First-principles data

Formula, Space group, Functional, Shear modulus [GPa], Young's modulus [GPa], expt.
κ-NiW4Hf9, -, r²SCAN, 62, 163, -
PdZnP2O7, No. 74, r²SCAN, 47, 123, -
YTl3S3, No. 11, r2SCAN+rVV10, 14, 36, -
Ti3AlC, Pm-3m, r2SCAN+rVV10, 110, 271, "shear modulus = 83.4 GPa (powder), Young's modulus = 208.9 GPa (powder)"
Ba3Hg8Sn3, C2/m, r²SCAN, 12, 31, -
Rh4Fe, No. 87, r²SCAN, 123, 318, -
Ti5C3As2, No. 166, r²SCAN, 91, 237, -
Nb3SeS3, P63/m, r²SCAN, 49, 124, -
V2TiO4, No. 65, r2SCAN+U, 81, 200, -
orthorhombic RuSrO3, -, r²SCAN, 78, 205, "shear modulus = 60.1 GPa (sound velocities), Young's modulus = 161 GPa (sound velocities)"
ordered In0.5Ga0.5As0.5P0.5, No. 160, r2SCAN+rVV10, 38, 98, -
Zn3Ni2Ca, No. 191, r2SCAN+rVV10, 50, 130, -
DyBi, Fm-3m, r2SCAN+rVV10, 39, 96, -
Nb3Te2, No. 139, r2SCAN+rVV10, 32, 84, -
CuIrZr, No. 74, r²SCAN, 86, 226, -
OsSn11O24, No. 47, r²SCAN, 100, 258, -
BaSi2-type BaGe2, -, r²SCAN, 19, 48, -
Sc3PbO, Pm-3m, r2SCAN+rVV10, 32, 87, -
Bi2Tl4Cs, No. 65, r2SCAN+rVV10, 7, 19, -
Mo3NaTe3, No. 176, r²SCAN, 18, 47, -
ZrSrNaSbO6, No. 216, r²SCAN, 103, 257, -
rock-salt CaSe, No. 225, r²SCAN, 36, 88, -
RaSrNb4N8, P-31m, r²SCAN, 41, 107, -
Y3AgN, Cmcm, r²SCAN, 36, 95, -
Ruddlesden-Popper SnBa2O4, -, r²SCAN, 56, 144, -
Ta4FeGe, P4/mcc, r²SCAN, 119, 301, -
Al3AuTa2, No. 194, r²SCAN, 112, 277, -
YNbN2, R-3m, r²SCAN, 150, 374, -
Zn2PdTi3, No. 99, GGA-PBEsol, 55, 146, -
Sc4Mg3Cu, Im-3m, r²SCAN, 44, 106, -
Ho3AsS2, No. 71, r2SCAN+rVV10, 61, 151, -
Y2Si3O3N4, No. 4, r2SCAN+rVV10, 99, 250, -